Simulation summary

| Crystal | Space group | Theory | Volume per atom [Å³/atom] | observed |
|---|---|---|---|---|
| CrNi14Rh | Amm2 | r2SCAN | 10.9 | - |
| C17H11Cl2N3Zn | P-1, triclinic | r2SCAN+rVV10 | 10.9 | - |
| PuY3Rb3S8 | R-3m, rhombohedral | r2SCAN+rVV10 | 28.7 | - |
| FeTa3B7 | Cmcm, orthorhombic | r2SCAN | 8.9 | - |
| ZnAu2 | Cmcm, orthorhombic | r2SCAN | 16.3 | - |
| PdNi14Fe | Amm2, orthorhombic | r2SCAN | 11.0 | - |
| Y2LiNaF8 | Cmcm, orthorhombic | r2SCAN | 12.6 | volume 12.46 Å³/atom (293 K, diffraction) |
| Al3MgY4 | P4/mmm, tetragonal | r2SCAN | 24.1 | - |
| Pt6ZrSc5 | Immm, orthorhombic | r2SCAN | 17.9 | - |
| Pt6FeTi | P4/mmm, tetragonal | r2SCAN | 14.8 | - |
| Ru5Nb4Sc | P4/mmm, tetragonal | r2SCAN | 15.9 | - |
| HfZr5In6 | Immm | r2SCAN | 21.8 | - |
| Ba2Sr | I4/mmm | r2SCAN | 64.0 | - |
| SnZnSr2S5 | Cmc21, orthorhombic | r2SCAN | 23.3 | - |
| CaNi5Ge3 | P4/mbm | r2SCAN | 14.0 | - |
| TlGdSeS | R3m | r2SCAN+rVV10 | 27.7 | - |
| Hf2P2O12S | Cc, monoclinic | r2SCAN | 15.2 | - |
| RhSc3Y | Pmmn, orthorhombic | r2SCAN | 23.5 | - |
| KLiTcBr6 | P-31c | r2SCAN+rVV10 | 30.7 | - |
| Fe2RaOS2 | Pmmn, orthorhombic | r2SCAN | 21.5 | - |
| Ga5ZnSc | P4/mmm, tetragonal | r2SCAN | 17.6 | - |
| RhNiCoNb | Pmmm, orthorhombic | r2SCAN | 12.9 | - |
| ZnNi2Ta2 | P4/mbm, tetragonal | r2SCAN | 14.2 | - |
| VBa2O4Cl | Pbcm, orthorhombic | r2SCAN | 20.5 | - |